Calculated properties

At the DFT (PBEsol) level, CS2Sc4Se [P-1, No. 2] shows a volume of 16.6 Å³ per atom. At the MACE-MPA-0 (machine-learned potential) level, intermetallic Fe3Co [Immm, No. 71] shows a shear modulus (Hill average) of 101.0 GPa, a Young's modulus (Hill average) of 261.9 GPa, a Poisson's ratio (Hill average) of 0.297, a longitudinal speed of sound in a polycrystal of 6.615 km/s, a transverse speed of sound in a polycrystal of 3.557 km/s and an elastic Debye temperature of 519.7 K. According to M06, Cd7MgSeTe7 [Pmm2, No. 25] has a calculated band gap of 1.97 eV. According to PET-OMat-S (machine-learned potential), intermetallic Ba6Zn2GaIn3 [Immm, No. 71] has a volume of 37.4 Å³ per atom. According to hybrid DFT (HSE06), Rb2KHoF6 (rubidium potassium holmium fluoride) [I4/m, No. 87] has a calculated band gap of 7.21 eV. According to vdW-DF-cx, CoSnF6 (cobalt tin fluoride) [R-3, No. 148] has a largest spin moment on one atom of 2.677 μB. At the DFT (r2SCAN) level, Ti2CoAl5 [C2/m] shows an elastic Debye temperature of 550.4 K. At the r2SCAN+rVV10 level, C12Cl8N4S2 [C2/m, No. 12] (at a pressure of 2 GPa) shows a volume of 14.9 Å³ per atom. At the MS-PBEl level, Ti4RuAu [P4/mmm] (+1.2% uniaxial strain along [001]) shows a density of states within about 0.2 eV of the Fermi level of 0.569 states/eV per atom. According to DFT (PBEsol), YMnRuGe2 (yttrium manganese ruthenium germanide) [I-4m2, No. 119] has a net magnetic moment of 0.54 μB per atom. At the rev-vdW-DF2 level, intermetallic Mn2Fe5Co [P4mm, No. 99] shows a net magnetic moment of 1.85 μB per atom. At the hybrid DFT (HSE06) level, In4GaN5 [I4/m] (-1.6% uniaxial strain along [100]) shows a volume of 11.8 Å³ per atom. According to r2SCAN+D3(BJ), InGa7Se7S [P3m1] (+3% biaxial strain in the (0001) plane, other dimensions held) has a mean distance to the nearest neighbour of 2.484 Å, a shortest distance from In to its first shell of neighbours of 2.611 Å and a longest distance from In to its first shell of neighbours of 2.617 Å. According to DFT (r2SCAN), Al3CuP2Se2 [P-4m2, No. 115] has a formation energy of -0.75 eV per atom. According to rVV10, ordered Ge0.5Si3.5C [Cm, No. 8] has a density of states within about 0.2 eV of the Fermi level of 0.035 states/eV per atom. According to rSCAN, Zr4GaB [P4/mcc] has a density of states within about 0.4 eV of the Fermi level of 1.005 states/eV per atom. According to DFT (PBEsol), intermetallic Ni2Cu4Al9 [P-3m1, No. 164] has a density of states within about 0.4 eV of the Fermi level of 0.238 states/eV per atom. According to r2SCAN+D3(BJ), HfVSe3Te [Pm] (no spin) (remark: doubtful: it includes the strain energy of another functional's geometry) has an energy relative to the ferromagnetic start of 408.2 meV per V atom. At the HISS level, C8H8OS2 [P-1] (remark: doubtful: the cell may not be fully relaxed) shows a calculated smallest direct gap of 3.062 eV. According to DFT (r2SCAN), Ag2Fe3Ge (silver iron germanide) [R-3m, No. 166] (remark: not the ground state) has a net magnetic moment of 1.33 μB per atom. At the SevenNet-0 (machine-learned potential) level, BaBi2Ca4P2Sr [I4mm, No. 107] shows a volume of 37.8 Å³ per atom. According to DFT (r2SCAN), MgZnGaAl2 [I4mm] has a density of states within about 0.2 eV of the Fermi level of 0.223 states/eV per atom. At the DSH level, Cl3LiNa2O3W [R3, No. 146] shows a calculated smallest direct gap of 6.290 eV. At the DFT (PBEsol) level, BaTiO3 (barium titanium oxide) [P3m1, No. 156] shows a volume of 13.5 Å³ per atom. In the lab, BaTiO3 (R3m) shows a volume of 12.84 Å³/atom (diffraction).